Simulation summary

compound, space group, system, functional, bulk modulus K [GPa], experimental value
Pb3SeTe2, P-6m2, in the Ca3SeTe2 lattice, rev-vdW-DF2, 69, -
Si3N4, Fd-3m, on the lattice of Ge3N4, PET-MAD-S 1.6+D3(BJ) (machine-learned potential), 136, "unstrained Si3N4 (P63/m): bulk modulus = 259 GPa (single crystal, from elastic constants measured by Brillouin scattering)"